First-principles data

Rb2Hg3Se4 [Ibam] by r2SCAN+rVV10 => mean atomic volume 30.3 Å3/atom
La4AsSe3 [Pm-3m] by r2SCAN+rVV10 => mean atomic volume 28.4 Å3/atom
(C4H4N2)(C6H2O4Cl2) [P-1] by r2SCAN+rVV10 => mean atomic volume 11.3 Å3/atom; vs experiment: volume 12.24 Å³/atom (250 K, diffraction)
C11H12ClN3S2 [P-1] by r2SCAN+rVV10 => mean atomic volume 10.6 Å3/atom
Cr5Rh6Ga [Immm] by DFT (r2SCAN) => mean atomic volume 13.6 Å3/atom
Te2Se [P-3m1] by r2SCAN+rVV10 => mean atomic volume 28.3 Å3/atom
CuFe3Cr8S16 [R3m] by DFT (r2SCAN) => mean atomic volume 17.5 Å3/atom
Cu2RhF6 [Pnnm] by DFT (r2SCAN) => mean atomic volume 12.8 Å3/atom
CoTa4Te4 [Pbam] by r2SCAN+rVV10 => mean atomic volume 25.9 Å3/atom
KTl2TbCl6 [P21/c] by r2SCAN+rVV10 => mean atomic volume 30.4 Å3/atom
Sc2MoMn3 [C2/m] by DFT (r2SCAN) => mean atomic volume 16.9 Å3/atom
Ag2ZnGa5 [C2/m] by DFT (r2SCAN) => mean atomic volume 17.2 Å3/atom
Fe(O2)F2 [P-1] by r2SCAN+U+rVV10 => mean atomic volume 13.5 Å3/atom
Ta4V3Rh [P4/mmm] by DFT (r2SCAN) => mean atomic volume 15.6 Å3/atom
NaMgUCl6 [P-31c] by r2SCAN+U => mean atomic volume 27.0 Å3/atom
K3Ca2NpO6 [C2/m] by r2SCAN+U => mean atomic volume 16.0 Å3/atom
Ba2SrGa [P4/mmm] by DFT (r2SCAN) => mean atomic volume 47.0 Å3/atom
Sr2PuO5 [C2/c] by r2SCAN+U => mean atomic volume 16.0 Å3/atom
La4PdAu3 [Pmm2] by DFT (r2SCAN) => mean atomic volume 27.2 Å3/atom
(NH3)2·H2O [P21/c] by r2SCAN+rVV10 => mean atomic volume 7.5 Å3/atom
MgVSi2O6 [C2/c] by r2SCAN+U => mean atomic volume 11.1 Å3/atom
Ho2Cu(SO4)2(TeO3)2 [P-1] by r2SCAN+U => mean atomic volume 13.2 Å3/atom; vs experiment: volume 13.33 Å³/atom (298 K, diffraction)
Au5Sn6 [C2/m] by DFT (r2SCAN) => mean atomic volume 25.0 Å3/atom
RbCO [I4/mmm] by DFT (r2SCAN) => mean atomic volume 18.4 Å3/atom
Y3Mg3CuAuGa [P-6] by DFT (r2SCAN) => mean atomic volume 22.2 Å3/atom
CePd2Ge2 [I4/mmm] by DFT (r2SCAN) => mean atomic volume 19.1 Å3/atom
Tl3Y2AcTe6 [C2/m] by r2SCAN+rVV10 => mean atomic volume 36.0 Å3/atom
Tl2BaNb2O7 [C2/m] by r2SCAN+rVV10 => mean atomic volume 15.2 Å3/atom
InHCl [I4/mmm] by r2SCAN+rVV10 => mean atomic volume 24.4 Å3/atom
V2Rh3Pt3 [P-6m2] by DFT (r2SCAN) => mean atomic volume 14.0 Å3/atom
PmF3 [I4/mmm] by DFT (r2SCAN) => mean atomic volume 11.3 Å3/atom
Sr3Cu2Sn4 [C2/m] by DFT (r2SCAN) => mean atomic volume 28.8 Å3/atom